Crystal & Space group & Theory & Cell volume per atom [Å³/atom] & experiment \\
\hline
C6H14F2MoN2O4 & #15 & r2SCAN+rVV10 & 9.1 & volume = 9.67 Å³/atom (173 K, diffraction) \\
Ca2RhSnO6 & P21/c & DFT (r2SCAN) & 11.9 & - \\
TlLaBr & P-3m1 & r2SCAN+rVV10 & 33.1 & - \\
Ag2BiAsTe4 & #10 & r2SCAN+rVV10 & 27.2 & - \\
Na4NiRhO6 & C2 & r2SCAN+U & 10.8 & - \\
SrCuBiAs & P4/nmm & r2SCAN+rVV10 & 24.9 & - \\
CaTi2SnO6 & #38 & DFT (r2SCAN) & 12.8 & - \\
Sr3Ge2Si2 & #12 & DFT (r2SCAN) & 26.7 & - \\
C8H24Cl2S2Sb2Sn & #14 & r2SCAN+rVV10 & 11.3 & - \\
Na2Sr2TeO6 & #12 & DFT (r2SCAN) & 16.6 & - \\
PdVTe2 & #53 & r2SCAN+rVV10 & 23.6 & - \\
UNp2O6 & #71 & r2SCAN+U & 13.5 & - \\
CaAgAu & #44 & DFT (r2SCAN) & 22.6 & - \\
Sr3PdIn2 & #62 & DFT (r2SCAN) & 34.0 & - \\
La4NiIr2 & C2/m & DFT (r2SCAN) & 28.1 & - \\
LaCuIn & #189 & DFT (r2SCAN) & 23.5 & - \\